DFT results

AK13 gives rhombohedral F6HgRh (space group R-3) a maximum site-projected spin moment of 0.668 Bohr magnetons. r2SCAN predicts that the (100) surface of BaVNiAs2 (space group I-4m2) (4.0 Å film) has a maximum site-projected spin moment of 1.445 Bohr magnetons. PBEsol predicts that the (0001) surface of MgCoO3 (space group R-3) (4.5 Å film) has a maximum site-projected spin moment of 0.730 Bohr magnetons. PBEsol+SOC predicts that a phosphorus-on-oxygen substitution (PO) (4-fold site) in 6H-Ba4O9Ta2 (space group P63/m) (1 in every 18 substituted) (remark: doubtful: differences from other cells or methods may come from unequal k-meshes, smearings or other settings) has a maximum site-projected spin moment of 0.320 Bohr magnetons. MS-PBEl gives trigonal ErO18Y11 (space group P31m) a maximum site-projected spin moment of 2.887 Bohr magnetons. BEEF-vdW predicts that Ni2O4Si spinel has a maximum site-projected spin moment of 1.578 Bohr magnetons. In experiments on Ni2O4Si (Pnma), the ordered moment is 2.03 μB (for Ni, 2 K, neutron powder diffraction). r2SCAN predicts that the (010) surface of monoclinic CuMnSe3Sr (space group P21/m) (3.9-Å-thick slab) has a maximum site-projected spin moment of 4.037 Bohr magnetons. HSE06+D3(BJ) predicts that monoclinic Cl4Cu (space group C2/m) has a maximum site-projected spin moment of 0.610 Bohr magnetons and a median optical transition energy E_med of 10.82 eV.